When Na2In2GeSe6 (space group Cc) is calculated with MS2, the lattice constant a is 12.684 Å, the lattice constant b is 8.251 Å, the lattice constant c is 12.916 Å and the cell angle β is 108.42 degrees. When hcp Ti is calculated with revPBE, the elastic constant C33 is 182 GPa, the elastic constant C44 is 45.1 GPa and the elastic constant C66 is 47.4 GPa. In experiments on Ti (P63/mmc), the C33 is 180.7 GPa (hcp, single crystal, 298 K), the C44 is 46.7 GPa (single crystal, 300 K) and the C66 is 35.2 GPa (hexagonal, single crystal, 298 K). When P2Se5 (space group P2_1/c) is calculated with revTPSS, the formation energy is -0.03 eV/atom. When CsCl-type TmCd (space group Pm-3m) is calculated with LAK, the lattice constant a is 3.745 Å. As measured, TmCd (Pm-3m) has a = 3.66 Å. When tetragonal TlInTe2 is calculated with r2SCAN+rVV10, the volume is 32.8 Å³/atom. In the lab, it shows a volume of 32.28 Å³/atom (diffraction). We ran BEEF-vdW on Cs2HfF6 (space group P-3m1) and found that its lattice constant a is 6.593 Å and its lattice constant c is 5.231 Å. In experiments on Cs2HfF6 (P-3m1), a = 6.39, c = 5 Å (diffraction). When δ-Ni2Si is calculated with LAK, the volume is 11.1 Å³/atom. In the lab, Ni2Si (Pnma) shows a volume of 10.87 Å³/atom (diffraction). When ZnSb2O6 (space group P4_2/mnm) is calculated with HSEsol, the calculated band gap is 3.02 eV. Measurements on it find a band gap of 3.31 eV (single crystal, 295 K, UV-vis absorption edge). We ran HSE06+D3 on Cr3Si-type V3Ge and found that its net magnetic moment is 0.28 μB/atom. When AuBe5-type ZrNi5 is calculated with PBE0, the spin moment of Zr is 0.31 μB and the spin moment of Ni is 1.04 μB. When Ba3MgTa2O9 (space group P-3m1) is calculated with PBE+D3, the volume is 13.7 Å³/atom. Experiment gives it a volume of 13.65 Å³/atom (diffraction). We ran optB88-vdW on A15 Nb3Ir and found that its longitudinal speed of sound is 5.59 km/s, its transverse speed of sound is 2.94 km/s and its Debye temperature is 375 K. In the lab, it shows a Debye temperature of 409 K (A15).